Computed values

Calculations on BaAg3Ge (I4mm) with WC yield a density of electronic states g(E) within roughly 0.2 eV on either side of the Fermi level of 0.416 states/eV per atom.
With r2SCANh, we obtain for ZrRhAs (F-43m) a calculated energy gap of 1.9 eV.
Calculations on calcite-type GaBO3 (R-3c) (uniaxial strain ε = +0.8% along [0001]) with HSE06@PBE yield a calculated energy gap of 6.0 eV.
With r2SCAN meta-GGA, we obtain for CdGeP2 chalcopyrite a second-order elastic constant C44 of 52.93 GPa, a ν_VRH of 0.276, an aggregate compressional wave velocity VP of 5.268 km s⁻¹, a polycrystalline transverse sound velocity of 2.932 km s⁻¹ and a Debye temperature ΘD from the average sound velocity of 344.4 K. Experiment gives CdGeP2 (I-42d) a Debye temperature of 340 K.
Calculations on SnSiGe2 (Pmm2) (-2.4% uniaxial strain along [100]) with HSE06 hybrid DFT yield a calculated energy gap of 0.0 eV.
Calculations on intermetallic Sc3Ru2Ga (P4/mmm) with DFT (PBEsol) yield an atomic volume of 17 Å³/atom.
Calculations on YGe3 (yttrium germanide) (Cmcm) (uniaxial strain ε = +1% along [010]) with HSE06 hybrid DFT yield a density of electronic states g(E) within roughly 0.2 eV on either side of the Fermi level of 0.251 states/eV per atom, a strain energy Es of 0.763 meV atom⁻¹ and a uniaxial stress (+ tensile, − compressive) of 1.276 GPa.
Calculations on SrSc2Te4 (strontium scandium telluride) (P2/m) with DFT (PBEsol) yield a polycrystalline shear modulus in the Voigt-Reuss-Hill approximation of 21.10 GPa, a polycrystalline Young's modulus (Hill) of 52.82 GPa, a highest Γ-point phonon frequency of the simulation cell of 246.9 1/cm, a ν_VRH of 0.252, an aggregate compressional wave velocity VP of 3.551 km s⁻¹ and a polycrystalline transverse sound velocity of 2.046 km s⁻¹.
Calculations on intermetallic ScIr2Ga (Fm-3m) with HSE12 (remark: without LO-TO splitting) yield a highest Γ-point phonon frequency of 306 1/cm.
Calculations on Ga2Te2BrI (Cm) with optPBE-vdW yield an atomic volume of 36 Å³/atom.
Calculations on Ag2Ga2STe3 (C2) (4.5 GPa) with HSE06 hybrid DFT yield a min. optical phonon freq. at Γ (imag. as negative) of 25.63 1/cm.
With HSE06 hybrid DFT, we obtain for Rb2TeBr4 (I4/mmm) (lattice fixed to that of Rb2SeBr4) a calculated direct gap Eg,dir of 2.855 eV.
Calculations on Al3PAs2 (Imm2) with PET-OMat-S (machine-learned potential) yield a polycrystalline shear modulus in the Voigt-Reuss-Hill approximation of 41.39 GPa, a polycrystalline Young's modulus (Hill) of 104.1 GPa, a ν_VRH of 0.258, an estimated Vickers hardness (empirical correlation) of 6.250 GPa, an aggregate compressional wave velocity VP of 6.293 km s⁻¹ and a polycrystalline transverse sound velocity of 3.594 km s⁻¹.
Calculations on Na2AsInTe4 (P2/m) with r2SCAN meta-GGA yield an atomic volume of 29 Å³/atom.
Calculations on In4AlAsSb4 (R3m) with r2SCAN meta-GGA (remark: without LO-TO splitting) yield a highest Γ-point phonon frequency of 313 1/cm.
Calculations on orthorhombic InVO4 (+1.5% equibiaxial strain in (100)) with DFT-LDA yield a strain energy Es of 2.011 meV atom⁻¹ and an average in-plane normal stress (+ tensile, − compressive) of 1.618 GPa.
With DFT (PBEsol), we obtain for TaTi3C4 (tantalum titanium carbide) (Cmmm) a min. optical phonon freq. at Γ (imag. as negative) of 187.8 1/cm, an electron-phonon coupling constant λ of 0.374 and an average distance an electron travels between collisions at room temperature of 9.477 nm.
Calculations on LaHI2 (P6_3/mmc) with optB88-vdW yield a polycrystalline shear modulus in the Voigt-Reuss-Hill approximation of 14.66 GPa, a polycrystalline Young's modulus (Hill) of 36.67 GPa, a second-order elastic constant C11 of 68.48 GPa, a second-order elastic constant C12 of 17.73 GPa and a second-order elastic constant C13 of 9.37 GPa.
With DFT-LDA, we obtain for InAl2GaAs2Sb2 (Pm) an atomic volume of 26 Å³/atom.
With HSE06 hybrid DFT, we obtain for Sc3C2 (scandium carbide) (P-3m1) a calculated energy gap of 0.0 eV.
Calculations on CsRbAg2Te2 (cesium rubidium silver telluride) (P-3m1) with HSE06 hybrid DFT yield a calculated energy gap of 1.3 eV.
Calculations on CuHg2BS4 (I-4) (uniaxial strain ε = +1.5% along [100]) with HSE12s yield a calculated direct gap Eg,dir of 1.333 eV.
With HSE06 hybrid DFT, we obtain for NaLiSrBr4 (sodium lithium strontium bromide) (Cm) (2 GPa) a d_max from Na to its first coordination shell of 2.889 Å and a volumetric change of -11.69 %.
With r2SCAN meta-GGA, we obtain for Cr2MoVN4 (chromium molybdenum vanadium nitride) (P3m1) (remark: without LO-TO splitting) a highest Γ-point phonon frequency of 634 1/cm.
Calculations on Mg4ZnCdSe6 (P1) with r2SCAN meta-GGA yield a bulk elastic modulus of 52 GPa.
With r2SCAN+SOC, we obtain for Ta2NbW5 (Pmm2) an atomic volume of 17 Å³/atom.
Calculations on LaPtSi (Fdd2) with DFT (PBEsol) yield an atomic volume of 22 Å³/atom.
Calculations on InGa3Al2Sb6 (indium gallium aluminum antimonide) (P3m1) with OFR2 yield an atomic volume of 29 Å³/atom.
Calculations on NaAgMgSnS4 (I-4) with DD-r2SCANH+SOC yield a calculated energy gap of 3.0 eV.
With optB88-vdW, we obtain for InAl3N3P (Pm) a calculated energy gap of 0.0 eV.
With HSE06 hybrid DFT, we obtain for SnC (tin carbide) (P4_2/mnm) a min. optical phonon freq. at Γ (imag. as negative) of 54.26 1/cm.
Calculations on NbS2F2 (P-1) (4 GPa) with HSE06+D3(BJ) yield a min. optical phonon freq. at Γ (imag. as negative) of 134.5 1/cm.